DFT results

PET-OMAD-S (machine-learned potential) predicts that C15 ZrCr2 (space group Fd-3m) (+3% biaxial strain in the (111) plane) has a V/N of 14.9 Å^3/atom. In experiments on unstrained ZrCr2 (Fd-3m), the volume is 15.65 Å³/atom (diffraction).

PBEsol gives tetragonal intermetallic TaPt<sub>2</sub>Ni (space group I4/mmm, #139) (+1% uniaxial strain along [001]) a V/N of 14.3 Å^3/atom.

PBEsol predicts that tetragonal Sb<sub>2</sub>S<sub>2</sub>Te (space group I4/mmm, #139) has a V/N of 24.6 Å^3/atom.

PET-OMAD-S (machine-learned potential) predicts that tetragonal intermetallic Sr<sub>2</sub>PtAuIn<sub>12</sub> (space group I4/mmm, #139) has a V/N of 25.9 Å^3/atom.

r²SCAN gives tetragonal intermetallic HfMoNb (space group P4/nmm, #129) a V/N of 18.4 Å^3/atom.

MEAM (force field) predicts that rhombohedral intermetallic Fe<sub>5</sub>Co<sub>2</sub>Ni (space group R3m, #160) (+1.2% biaxial strain in the (0001) plane) has a V/N of 11.7 Å^3/atom.

PBEsol gives Cu2TiSeTe2 (space group Cmc21) a V/N of 20.4 Å^3/atom.

r2SCAN+D3(BJ) gives Hf3ZrSe3Te5 (space group P3m1) (at 4 GPa) a V/N of 25.9 Å^3/atom.

HSE06 predicts that tetragonal intermetallic Al<sub>5</sub>PtPd<sub>2</sub> (space group I4/mmm, #139) has a V/N of 14.6 Å^3/atom.

SevenNet-0 (machine-learned potential) gives MgTaO3 (space group Cmcm) a V/N of 15.6 Å^3/atom.

optB88-vdW gives tetragonal intermetallic MgTiGa<sub>2</sub> (space group P4/mmm, #123) a V/N of 16.4 Å^3/atom.

r²SCAN gives trigonal intermetallic Ni<sub>2</sub>In<sub>3</sub> (space group P-3m1, #164) (-1.2% uniaxial strain along [0001]) a V/N of 17.5 Å^3/atom. As measured, unstrained Ni2In3 (P-3m1) has a volume of 17.65 Å³/atom (diffraction).